Q: What does r²SCAN give for AsIn$_{2}$Sb in P-4m2, #115 (at the lattice parameters of In$_{2}$PSb) (remark: doubtful: the gap is so narrow that the bands may be crossed or inverted)?
A: The calculated electronic band gap is 0.0 eV.
Experimentally, InAs0.50Sb0.50 (alloy, zinc blende, F-43m) has a band gap of 0.11 eV (film, 5 K, magneto-infrared transmission).

Task: estimate the PBE result for CdTe$_{2}$Zn in P3m1, #156 (+1.5% biaxial strain in (0001), no Poisson relaxation).
Answer: electron effective mass 0.06 m_e

Q: What does PBE give for Ni$_{7}$RuSi$_{4}$ in P-3m1, #164 (at 5 gigapascals)?
A: The lattice constant a is 3.896 Å, the unit-cell parameter c is 10.08 Å, the D$_{calc}$ is 7.822 g/cm3, the mean nearest-neighbour (NN) spacing is 2.327 Å and the average of the 14 shortest interatomic distances from the Ru site is 2.614 Å.

Q: What does r²SCAN give for Mo$_{3}$W$_{2}$ in C2/m, #12 (uniaxially strained by -0.75% along [100])?
A: The calculated electronic band gap is 0.0 eV.

Q: What does PET-OMat-S (machine-learned potential) give for C$_{2}$HfMoV in R3m, #160?
A: The E$_{form}$ is -0.5 eV atom⁻¹.

Q: What does PET-MAD-S 1.6 (machine-learned potential) give for NbO$_{10}$Ta$_{3}$ in Pmm2, #25 (biaxially strained by +1.5% in the (001) plane)?
A: The E$_{strain}$ is 6.284 meV atom⁻¹ and the mean biaxial stress (tension positive) is 5.357 GPa.

Q: What does PBE give for Co$_{7}$Ga$_{4}$Lu$_{4}$Ni$_{3}$ in R-3m, #166?
A: The lattice constant a is 5.110 Å and the unit-cell parameter c is 34.77 Å.

Q: What does PBE+D3(BJ) give for BrCa$_{2}$Cl$_{3}$ in P3m1, #156?
A: The static relative permittivity is 5.

Task: estimate the HSE06@PBE result for α-gallium orthophosphate (uniaxially strained by -1.5% along [11-20]).
Answer: calculated E$_{g}$ (direct) 6.447 eV
As measured, unstrained GaPO4 (P3121) has a band gap of 7.1 eV.

Q: What does PBEsol give for Cl$_{2}$CuN$_{2}$Rh$_{2}$ in R3m, #160?
A: The volume is 14 Å³/atom.

Q: What does PBEsol give for Mo4SSe5Te2 in P3m1 (P3m1 order with 4% unlike pairs) (remark: doubtful: it includes the strain energy of another functional's geometry)?
A: The E$_{form}$ is -0.6 eV atom⁻¹.

Task: estimate the HSE06@PBE result for Ca$_{3}$SeSi in Imma, #74.
Answer: calculated E$_{g}$ (direct) 1.032 eV

Task: estimate the PBEsol result for CN$_{2}$TeZn$_{6}$ in Pmn2$_{1}$, #31 (biaxially strained by +2.4% in the (100) plane).
Answer: calculated E$_{g}$ (direct) 0.658 eV

Q: What does r²SCAN give for chalcopyrite zinc tin diarsenide in I-42d, #122?
A: The E$_{form}$ is -0.3 eV atom⁻¹.
Experimentally, it has a formation enthalpy of -58.6 kJ/mol.

Task: estimate the PBEsol result for beta-disodium disulfide (+1% biaxial strain in (0001), no Poisson relaxation).
Answer: E$_{strain}$ 0.564 meV atom⁻¹ and mean biaxial stress (tension positive) 0.769 GPa

Task: estimate the PBEsol result for CdS$_{4}$Zn$_{3}$ in P-43m, #215.
Answer: E$_{form}$ -0.8 eV atom⁻¹

Q: What does PBEsol give for Cu3TaSe2S2 in Cmm2 (-1% biaxial strain in the (001) plane)?
A: The E$_{strain}$ is 1.711 meV atom⁻¹ and the mean biaxial stress (tension positive) is -1.144 GPa.

Task: estimate the LDA result for germanium(IV) nitride (Ge$_{3}$N$_{4}$) in P31c, #159.
Answer: calculated electronic band gap 2.4 eV

Task: estimate the r²SCAN result for Cu$_{3}$GaLiNi$_{3}$ in Amm2, #38.
Answer: E$_{form}$ -0.1 eV atom⁻¹

Q: What does HSE06 give for Bi$_{2}$InSbSe$_{6}$ in R3m, #160?
A: The calculated E$_{g}$ (direct) is 0.601 eV.

Task: estimate the PBEsol result for CdLi$_{2}$Sn in Fm-3m, #225.
Answer: calculated electronic band gap 0.0 eV

Q: What does PBEsol give for BiCu$_{3}$P in Pmm2, #25?
A: The D$_{calc}$ is 8.159 g/cm3, the mean nearest-neighbour (NN) spacing is 2.376 Å, the lattice constant a is 3.254 Å, the b-axis length is 3.848 Å, the unit-cell parameter c is 6.999 Å and the average of the 6 shortest interatomic distances from the Bi site is 2.776 Å.

Q: What does LAK give for B2 AlPt in Pm-3m, #221?
A: The average DOS within approximately ±0.2 eV of the Fermi level is 0.307 states/eV per atom and the average electron speed at the Fermi level is 10.85 10⁵ m/s.

Q: What does rigid-ion Morse (force field) give for titanium orthosilicate (TiSiO$_{4}$) in P2, #3 (uniaxially strained by +1.5% along [010])?
A: The volume is 16 Å³/atom.